HSE12 run on CsK2Cl3 (cesium potassium chloride) (Immm), (010) surface, 9.8 Å film finished: computed band gap Eg = 6.28 eV
MACE-MPA-0 (machine-learned potential) run on Al2ZrO5 (aluminum zirconium oxide) (Cmcm) finished: enthalpy of formation = -3.24 eV/atom
r²SCAN run on Pd-Ag-Zn compound PdAgZn2 (P4/mmm), (110) surface, 8.0 Å film (remark: doubtful: it includes the strain energy of another functional's geometry) finished: surface formation energy = 1.19 J m⁻²
GGA-PBEsol run on FeNi6Ge (iron nickel germanide) (P4/mmm), neutral Ni antisite on the Ge site, 32-atom cell finished: average displacement of first-nearest-neighbor atoms away from the defect site = -0.015 Å, maximum atomic displacement in the host lattice = 0.027 Å
LDA run on PtV2S6 (C2/m), sheet, 1 layer finished: density of states N(E) averaged over approximately EF ± 0.2 eV = 0.202 states/eV per atom
BEEF-vdW run on MgRuO4 (magnesium ruthenium oxide) (P2/c), (001) surface, 7.6 Å film (remark: doubtful) finished: work function = 6.12 eV
SCAN run on Sr2CaP4 (strontium calcium phosphide) (Fdd2), (010) surface, 4.3 Å film finished: VBM depth below vacuum = 3.26 eV
HISS+SOC run on YRh2B2C (I4/mmm) finished: density of states N(E) averaged over approximately EF ± 0.2 eV = 0.194 states/eV per atom
SevenNet-0+D3(BJ) (machine-learned potential) run on Ca2SnO4 (calcium tin oxide) (Pbam), Nb-for-Sn substitution, 1 in 4 finished: substitution energy = -1.85 eV
GGA-PBEsol run on La-Ni-Pt-Ga compound LaNi2Pt2Ga6 (Amm2) finished: enthalpy of formation = -0.66 eV/atom
r²SCAN run on Nb4SnC2P (P-6m2), Bi-for-Sn substitution, 1 in 4 finished: cell length a = 3.291 Å, c-axis length = 12.72 Å, average bond length at the dopant site (12 nearest neighbors) = 3.162 Å, volumetric strain based on volume per atom = 0.784 %
HSE run on BaMgF4 (barium magnesium fluoride) (Cmc21), (010) surface, 21.9 Å film finished: computed band gap Eg = 8.57 eV [experiment: bulk BaMgF4 (Cmc21): optical gap = 9.5 eV (absorption onset from transmission and excitation spectra)]